MACE-MPA-0 (machine-learned potential) predicts that cubic Ag3Fe (Fm-3m, no. 225) has a frequency of the lowest Γ-point optical mode (negative values denote imaginary frequencies) of 110.4 cm^-1.

PET-OMat-S+D3(BJ) (machine-learned potential) gives monoclinic NbTi2VO8 (Cm, no. 8) a K0 of 170 GPa.

PBEsol predicts that monoclinic ordered Sn0.5Si0.5Pb4 (Cm, no. 8) has a mass per unit volume of 7.874 g cm⁻³, a mean nearest-neighbour distance of 2.853 Å, a lattice parameter a of 15.73 Å, a cell length b of 4.733 Å, a unit-cell parameter c of 11.67 Å and a lattice parameter β (conventional cell) of 118.9 deg.

r2SCAN gives monoclinic HfSi2O6 (C2, no. 5) a calculated direct band gap of 6.044 eV.

revTPSS predicts that trigonal Ge2BiGaSe5 (P3m1, no. 156) has a calculated bandgap of 0.00 eV.

PBE gives rhombohedral ZnTlGaO4 (R3m, no. 160) (-1% uniaxial strain along [11-20]) a cell volume per atom of 12.7 Å³/atom.

PBEsol gives an isolated sheet of ZnIn2S4 (-2.4% biaxial strain in its plane) (remark: doubtful) a work function of 4.23 eV.

PBE predicts that tetragonal CdGe4Se2Te3 (I4mm, no. 107) has a calculated bandgap of 0.00 eV.

MACE-MPA-0 (machine-learned potential) predicts that MgCuSSe (P3m1) has a K0 of 54 GPa.

r²SCAN+rVV10 gives trigonal TiS2 (P-3m1, no. 164) a cell volume per atom of 19.3 Å³/atom. In experiments on it, the volume is 18.96 Å³/atom (diffraction).

rev-vdW-DF2 predicts that trigonal PbGeCSi (P3m1, no. 156) (at 6 GPa) has a (V − V0)/V0 of -8.366 %.

r2SCAN gives orthorhombic ScCuSTe (Pmm2, no. 25) (-2% uniaxial strain along [001]) a lattice parameter a of 4.053 Å, a cell length b of 4.829 Å, a unit-cell parameter c of 4.400 Å, a mass per unit volume of 5.170 g cm⁻³, a mean nearest-neighbour distance of 2.460 Å and a min. S–1NN distance of 2.324 Å.